Calculated properties

LDA run on YAu₂Tl in No. 225 finished: formation energy per atom = -0.66 eV atom⁻¹
PBEsol run on Fr2Na2TeSe in Imma finished: electron effective mass m* = 0.18 m0
PBEsol run on Cd3Hg2Se5 in R3m, -1% biaxial strain in the (10-10) plane finished: cell volume per atom = 28.2 A^3/atom
SOGGA run on AuCuGa₂Se₄ in No. 121 finished: bulk modulus B = 71 GPa
evGW0@r2SCAN run on Ir₄S₃OCl₄ in No. 156 finished: computed lowest direct band-gap energy E_dir = 2.409 eV
PBEsol run on Au2HgGeTe4 in I-42m, -1% uniaxial strain along [100] finished: density of states within about 0.2 eV of the Fermi energy = 0.170 states/eV per atom, strain energy per atom = 0.239 meV atom⁻¹, uniaxial stress (+ tensile, − compressive) = -0.243 GPa
PBEsol run on ordered Cd₀.₈₇₅Hg₀.₁₂₅Se in No. 156 finished: cell volume per atom = 28.2 A^3/atom
PBE0+SOC run on ZnSnO₃ in No. 38 finished: elastic-constant Debye temperature TD = 315.1 K
PBEsol run on MoRu₂Ni in No. 187 finished: computed band gap = 0.00 eV
OFR2 run on BaLaCuO4 in I4mm finished: formation energy per atom = -2.35 eV atom⁻¹
PBEsol run on MgPtIn in No. 216 finished: density of states within about 0.2 eV of the Fermi energy = 0.443 states/eV per atom, Fermi velocity averaged over the Fermi surface = 8.965 10⁵ m/s, isotropic shear modulus μ (Hill approximation) = 23.92 GPa, aggregate Young's modulus Y (VRH) = 66.05 GPa, second-order elastic constant C11 = 126.7 GPa, second-order elastic constant C12 = 74.98 GPa
LDA run on In2AlAs2N in Imm2 finished: cell volume per atom = 20.8 A^3/atom
HSE06 run on MgHfIrGa in No. 216 finished: formation energy per atom = -0.69 eV atom⁻¹
PBEsol run on YScF₆ in No. 225 finished: lowest zone-center optical phonon frequency (negative if imaginary) = 28.71 cm⁻¹, mean clamped-ion dielectric constant = 2.106, polarization-averaged long-wavelength refractive index = 1.451, optical birefringence (extraordinary minus ordinary) = 0.000
r2SCAN+D3(BJ) run on β-Lu₂Si₂O₇ (remark: without LO-TO splitting) finished: ω_max(Γ) = 1113 cm⁻¹
PBEsol run on KBeSb in No. 187 (remark: without LO-TO splitting) finished: ω_max(Γ) = 508 cm⁻¹
HSE06 run on ordered Mg₀.₆Zn₀.₄O in No. 12 finished: computed band gap = 4.39 eV
PBEsol+SOC run on FeCo₂Pb in No. 225, with the lattice vectors of FeCo₂Ge finished: net spin moment = 1.21 μ_B/atom
r2SCAN+D3(BJ) run on shcherbinaite (V₂O₅) finished: lattice parameter a = 3.535 angstrom, b lattice parameter = 11.54 angstrom, crystal density = 3.467 g/cc, average distance from each atom to its closest neighbor = 1.686 angstrom, average nearest-neighbor distance around V (CN = 5) = 1.821 angstrom [lab value: a = 3.562 Å (12 K, X-ray powder diffraction, on the paper's own axes), density = 3.357 g/cm³]
vdW-DF3-opt1 run on BaSiF₆ in No. 148 finished: cell volume per atom = 13.3 A^3/atom [lab value: BaSiF6 (R-3m): volume = 13.08 Å³/atom (diffraction)]
r2SCAN run on AgMgBi in C2/m (remark: without LO-TO splitting) finished: ω_max(Γ) = 235 cm⁻¹
PET-MAD-S 1.6 (machine-learned potential) run on MgZnO2 in R3m, -1% biaxial strain in the (0001) plane finished: strain energy per atom = 1.812 meV atom⁻¹, direction-averaged in-plane stress σip (positive for tension) = -2.589 GPa
LDA run on TaNb5Cd3Ag in Amm2 (remark: doubtful: it includes the strain energy of another functional's geometry) finished: alloy formation enthalpy from the Amm2 parent compounds Ta₆Cd₃Ag and Nb₆Cd₃Ag = -4.375 meV atom⁻¹
r2SCAN run on Ga3Al2P2Sb3 in R3m finished: lowest zone-center optical phonon frequency (negative if imaginary) = 38.12 cm⁻¹